r2SCAN fit to orders, Monte Carlo predicts that LuTiO3 (Pnma) (transition: Curie) has a Curie point from a fit to magnetic orderings of 143 K.
DFT (PBE) gives ZnIn2S4 (Cmc21) a magnetization M of 0.00 μ_B/atom.
DFT (r2SCAN) predicts that Na2Cu3MgO6 (P-1) has a crystal density of 4.62 g/cm^3 and a cohesive energy of 4.07 eV atom⁻¹.
hybrid DFT (HSE06) predicts that KAuSe2 (P4/mbm) has a calculated E_g^dir of 1.90 eV.
DFT (r2SCAN) gives La4Fe3O12 (P-1) a formation energy of -2.72 eV atom⁻¹.
In the lab, Nd2O3 (P-3m1) shows a formation enthalpy of -3.748 eV/atom (powder, 298 K, solution calorimetry). DFT (PBE) gives A-type Nd2O3 (spin-restricted) a formation energy of -3.29 eV atom⁻¹.
DFT (r2SCAN) predicts that Mn4WN5 (I-4) has a formation energy of -0.57 eV atom⁻¹.
rev-vdW-DF2 gives RhSeI (P3m1) a crystal density of 7.12 g/cm^3 and a formation energy ΔE_cp relative to the most competing phases of 66 meV atom⁻¹.
DFT (r2SCAN) predicts that KEuNb2O6 (Imm2) has a volume of 12.9 Å³ per atom.
Experiment gives Ni3C (hexagonal, R-3c) a formation enthalpy of 0.0933 eV/atom (298 K). DFT (r2SCAN) gives Ni3C (R-3c) a formation energy of 0.08 eV atom⁻¹.
DFT (PBE) gives Cu2MnAl Heusler alloy (Fm-3m) a formation energy of -0.12 eV atom⁻¹.
hybrid DFT (HSE06) predicts that AgHgSCl (P2/m) has a calculated energy band gap of 2.29 eV.
r2SCAN+rVV10 gives Cs6InAs3 (P21/m) a crystal density of 4.84 g/cm^3 and a cohesive energy of 2.26 eV atom⁻¹.
r2SCAN+D4 gives P2H3Br3 (P-1) a magnetization M of 0.00 μ_B/atom.
r2SCAN+U gives NiRuOF7 (C2/m) a calculated energy band gap of 0.42 eV.
DFT (r2SCAN) predicts that Li5Mn4N6 (Cm) has a largest local moment of 3.16 μ_B, a saturation magnetization of 0.00 T and an energy advantage of parallel spin alignment over the best alternative arrangement of -114 meV per magnetic atom.
hybrid DFT (HSE06) gives PbB2O3F2 (P21) a calculated E_g^dir of 6.50 eV.
hybrid DFT (HSE06) predicts that SnP2Se2S4 (P1) has a calculated E_g^dir of 1.84 eV.
Experiment gives ScP (Fm-3m) a density of 3.28 g/cm³ (X-ray) and a cohesive energy of 1062 kJ/mol (heats of formation). DFT (r2SCAN) predicts that rock-salt ScP (Fm-3m) has a crystal density of 3.35 g/cm^3, a formation energy ΔE_cp relative to the most competing phases of -267 meV atom⁻¹, a cohesive energy of 5.40 eV atom⁻¹ and an electronic DOS g(E_F) of 0.10 per eV per atom.
DFT (PBE) predicts that LiTaIrGa (F-43m) has a volume of 14.6 Å³ per atom.
DFT (r2SCAN) gives CoNiBe2 (Fm-3m) a crystal density of 6.60 g/cm^3, a formation energy ΔE_cp relative to the most competing phases of -11 meV atom⁻¹, a cohesive energy of 4.60 eV atom⁻¹ and an electronic DOS g(E_F) of 0.33 per eV per atom.
DFT (r2SCAN) gives RaBaF4 (R-3m) a high-frequency dielectric constant ε_∞ (r2SCAN) of 2.29.
DFT (r2SCAN) predicts that Rb2PbPdF6 (Fm-3m) has a largest local moment of 1.37 μ_B, a saturation magnetization of 0.00 T and an energy advantage of parallel spin alignment over the best alternative arrangement of -29 meV per magnetic atom.
r2SCAN+rVV10 predicts that Ca2BeN2 (Ibam) has a formation energy of -1.07 eV atom⁻¹.